DFT results

Crystal & Space group & Case & Theory & Result & experimental value \\
\hline
NaCl-type yttrium monoselenide & - & under 0.5 GPa & DFT-PBEsol & V/N 22.9 Å^3/atom & YSe (Fm-3m) at ambient pressure: volume = 23.19 Å³/atom (diffraction) \\
Y2VAs2O2 & #187 & under 2.5 GPa & DFT-r2SCAN & magnetic moment 0.43 μB per atom & - \\
K2TaNbO6 & #225 & under biaxial strain of -1.6% in the (001) plane & vdW-DF & calculated bandgap energy 1.81 eV & unstrained KTa0.5Nb0.5O3 (alloy): band gap = 3.6 eV \\
MnFe3 & #123 & - & rSCAN & density of states N(E) averaged over approximately E_F ± 0.2 eV 0.629 states/eV per atom; mean Fermi velocity ⟨v_F⟩ 3.166 10⁵ m/s; DOS spin polarization near E_F 30.88 %; maximum local spin moment 2.549 Bohr magnetons & - \\
Ga2SeS & - & sheet & DFT-HSE06 & calculated minimum vertical band gap 3.034 eV & - \\
KLaTi2O6 & #25 & - & DFT-HSE06 & calculated bandgap energy 3.32 eV & - \\
layered hexagonal aluminium nitride & - & initial structure: P63/mmc & HSE06@PBE & calculated bandgap energy 4.52 eV & AlN (2H, P63mc): band gap = 6.2 eV (direct) \\
Ti3Ta3C4Si2 & P3m1 & +1.6% biaxial strain in the (0001) plane & DFT-PBE & density of states N(E) averaged over approximately E_F ± 0.4 eV 0.379 states/eV per atom; energy relative to the unstrained structure 6.729 meV/atom; mean in-plane stress (negative in compression) 5.343 GPa & - \\
Hf2Ag & #139 & with the lattice vectors of Hf2Cu & DFT-r2SCAN & density of states N(E) averaged over approximately E_F ± 0.2 eV 0.348 states/eV per atom; mean Fermi velocity ⟨v_F⟩ 4.995 10⁵ m/s & - \\
corundum-type V2O3 & R-3c & - & DFT-r2SCAN & density of states N(E) averaged over approximately E_F ± 0.2 eV 0.548 states/eV per atom; maximum local spin moment 1.316 Bohr magnetons & ordered moment = 1.2 μB (for V) \\
Cd3Se2Te & Cmc21 & - & DFT-PBEsol & a-axis length 13.19 Å; cell length b 7.605 Å; c 7.184 Å; theoretical density 5.742 g/cm³; mean NN distance 2.665 Å; minimum first-shell distance around Te 2.801 Å & - \\
L12 MnPt3 & - & under 6 GPa & DFT-r2SCAN & V/N 14.6 Å^3/atom & MnPt3 (Pm-3m) at ambient pressure: volume = 14.80 Å³/atom (diffraction) \\